Simulation summary

[TPSS] cubic Ga7Cd (space group Fm-3m): electronic DOS in a window of about ±0.2 eV centered on the Fermi energy = 0.294 states/eV per atom
[HSE] rhombohedral ordered Ge0.25Sn0.75S1.75Se0.25 (space group R3m): calculated minimum direct energy gap = 1.517 eV
[r²SCAN] TiNb3Ga4 (space group Pmm2), +3% biaxial strain in the (001) plane: distance from niobium to the furthest atom in its first coordination sphere = 3.307 Å, lattice strain perpendicular to the (001) planes = -1.802 %
[r2SCAN+D3(BJ)] orthorhombic selenium (space group C2221) (remark: doubtful: it relaxed to a cell whose proportions differ from the given one's by over 8%): atomic volume = 29 Å³/atom [experiment: Se (P21/c): volume = 30.28 Å³/atom (diffraction)]
[GGA-PBEsol] orthorhombic ordered CdSe0.625S0.125Te0.25 (space group F222): formation energy per atom = -0.4 eV per atom
[GGA-PBEsol] InGa3Al3P7 (space group R3m): single-crystal elastic constant C33 = 164.6 GPa, single-crystal elastic constant C44 = 40.13 GPa, VRH Poisson's ratio = 0.266, theoretical Vickers hardness (Hv, empirical model) = 6.907 GPa, longitudinal sound velocity vl (polycrystalline) = 6.386 km s⁻¹, transverse acoustic velocity vT in polycrystalline form = 3.607 km s⁻¹
[LDA] Rh2Pd3 (space group R-3m), at 4 GPa: electronic DOS in a window of about ±0.2 eV centered on the Fermi energy = 1.707 states/eV per atom
[r2SCAN+D4] cubic silver tetracyanoborate (space group P-43m): calculated E_gap = 4.5 eV